Computed values

Compound & Space group & Case & Functional & Result & experiment \\
\hline
Pt$_3$PdGe$_4$ & Pm & (010) in-plane biaxial strain of +1.5% & PBE & lattice parameter a 5.909 Å; length of lattice vector b 3.644 Å; unit cell dimension c 6.306 Å; calculated density 12.01 g/cm3; mean NN distance 2.524 Å; shortest Ge–neighbor distance in the first coordination shell 2.516 Å & - \\
Re$_2$VAl & F-43m & - & PBEsol & lattice parameter a 6.075 Å; calculated density 13.34 g/cm3; mean NN distance 2.631 Å; shortest Al–neighbor distance in the first coordination shell 2.631 Å; distance from Al to its farthest first-shell neighbor 2.631 Å & - \\
HgCd$_2$F$_6$ & P-3m1 & - & PBEsol & lattice parameter a 3.848 Å; unit cell dimension c 9.444 Å; calculated density 7.397 g/cm3; mean NN distance 2.333 Å & - \\
tetragonal rutile tin dioxide & - & - & PBEsol & lattice parameter a 4.769 Å; unit cell dimension c 3.212 Å; calculated density 6.851 g/cm3; mean NN distance 2.066 Å; shortest Sn–neighbor distance in the first coordination shell 2.066 Å; distance from Sn to its farthest first-shell neighbor 2.070 Å & a = 4.742, c = 3.189 Å (tetragonal, powder, XRD Rietveld refinement), density 6.992 g/cm³ (cassiterite, 299 K, X-ray diffraction) \\
AgBiOTe & P4/nmm & - & PBEsol & lattice parameter a 4.059 Å; unit cell dimension c 9.948 Å; calculated density 9.330 g/cm3; mean NN distance 2.610 Å & - \\
BaRu2As2 & I4/mmm & at 20 GPa & PBEsol & lattice parameter a 4.075 Å; unit cell dimension c 10.41 Å; calculated density 9.400 g/cm3; mean NN distance 2.534 Å; average Ru-site bond length (4 nearest neighbors) 2.366 Å & - \\
calcium cyanamide (CaCN$_2$) & R-3m & - & PBE & lattice parameter a 3.722 Å; unit cell dimension c 14.87 Å; calculated density 2.237 g/cm3; mean NN distance 1.548 Å; shortest C–neighbor distance in the first coordination shell 1.237 Å; distance from C to its farthest first-shell neighbor 1.237 Å & a = 3.701, c = 14.714 Å (diffraction), density 2.29 g/cm³ (given as specific gravity) \\
Co$_3$Fe$_5$Nb$_4$ & P6$_3$/mmc & - & PBE & lattice parameter a 4.810 Å; unit cell dimension c 15.56 Å & - \\